Computed values

We ran HSE06+D3 on hafnium triselenide (HfSe3) in P21/m (+1.5% uniaxial strain parallel to [010]) and found that its average volume per atom is 23.9 Å^3/atom.

When Y5Ga3 intermetallic in P63/mcm is calculated with r2SCAN, the average volume per atom is 26.4 Å^3/atom. In experiments on Y5Ga3 (P4/ncc), the volume is 25.85 Å³/atom (diffraction).